Simulation summary

## WReMoNbS₈ (space group Pmm2, orthorhombic)
PBE+D3(BJ) results
theoretical band gap: 0.00 eV

## PtSnS₄ (space group P3m1, trigonal)
r2SCAN+D3(BJ) results
lattice constant a: 3.594 Å
lattice constant c: 11.28 Å
density: 5.817 g/cm³
mean distance to the nearest neighbour: 2.474 Å

## VNiSi (space group F-43m)
SevenNet-l3i5 (machine-learned potential) results
bulk modulus: 265 GPa

## AlGaInN₃ (space group P3m1, trigonal)
DFT-PBEsol results
volume: 12.4 Å³/atom

## Co₆TiZnC₂ (space group P4/mmm, tetragonal)
MACE-MPA-0 (machine-learned potential) results
elastic constant C44: 66.91 GPa

## HfTiMo2N4 (space group Pmm2)
SevenNet-0 (machine-learned potential) results
remark: without LO-TO splitting
top optical phonon: 544 cm-1

## PbSi₄C₅ (space group R3m, rhombohedral), -3.6% biaxial strain parallel to (0001), zero out-of-plane strain
DFT-PBE results
mean distance to the nearest neighbour: 1.891 Å
shortest distance from C to its first shell of neighbours: 1.816 Å
longest distance from C to its first shell of neighbours: 1.900 Å

## anti-CdCl2-type Cs₂O
DFT (r2SCAN) results
lowest optical phonon at the zone centre (negative if imaginary): 52.08 cm⁻¹

## CoPtPdAg (space group Pmmm)
DFT (LDA) results
theoretical band gap: 0.00 eV

## CSi3 (space group P3m1), +1% uniaxial strain along [0001], other dimensions held
DFT-PBE results
mean distance to the nearest neighbour: 2.042 Å
shortest distance from Si to its first shell of neighbours: 1.936 Å
longest distance from Si to its first shell of neighbours: 2.382 Å

## MnP₂FeO₆ (space group R3, rhombohedral), under biaxial strain of -1.5% in the (0001) plane
DFT-PBEsol results
largest spin moment on one atom: 4.213 μB

## BTaC2 (space group P3m1), on the lattice of BVC2
DFT (r2SCAN) results
theoretical band gap: 0.00 eV

## Cr₂Te₃ (space group R3̄, rhombohedral), [0001] axis strained uniaxially by +1.2%
DFT (LDA) results
remark: doubtful
density of states within about 0.2 eV of the Fermi level: 0.443 states/eV per atom
spin polarisation near the Fermi level: 17.16 %

## Au2Na (space group Fd-3m), -1.5% uniaxial strain along [110]
PET-OMAD-S (machine-learned potential) results
volume: 19.6 Å³/atom
lab value: unstrained Au2Na (Fd-3m): volume = 20.16 Å³/atom (diffraction)

## CSi2O6 (space group C222)
SevenNet-l3i5 (machine-learned potential) results
volume: 11.8 Å³/atom

## Ga₂PAs (space group Cm, monoclinic), under biaxial strain of +4.5% in the (001) plane
GFN1-xTB (tight binding) results
volume: 24.4 Å³/atom

## CaCN₂ (space group R3̄m, rhombohedral), [112̄0] axis strained uniaxially by +2.4%
DFT-PBE results
volume: 15.1 Å³/atom
lab value: unstrained CaCN2 (R-3m): volume = 14.54 Å³/atom (diffraction)

## PbBa₂Sb₂ (space group Cmc2₁, orthorhombic)
DFT-PBEsol results
volume: 38.3 Å³/atom

## TaYBa₂O₆ (space group P4/mmm, tetragonal)
DFT (LDA) results
mean electron mass: 0.57 m_e

## Mg₃Na₂Te₄ (space group P4̄3m, cubic)
r2SCAN+rVV10 results
volume: 33.3 Å³/atom

## zinc-blende HfC (space group F4̄3m, cubic), at a pressure of 4 GPa
DFT (LDA) results
theoretical band gap: 0.21 eV

## Zn₃Cd₃Mg₂O₈ (space group P3m1, trigonal), [0001] axis strained uniaxially by +2.4%
DFT-PBEsol results
energy relative to the unstrained cell: 2.891 meV/atom
uniaxial stress, positive in tension: 3.072 GPa

## Ga₄NiCo₈Nb₃ (space group Pm3̄m, cubic)
DFT-PBE results
lattice constant a: 5.901 Å

## cubic double perovskite WZnBa₂O₆, [110] axis strained uniaxially by -2.4%
HSE06@PBE results
theoretical smallest direct gap: 4.926 eV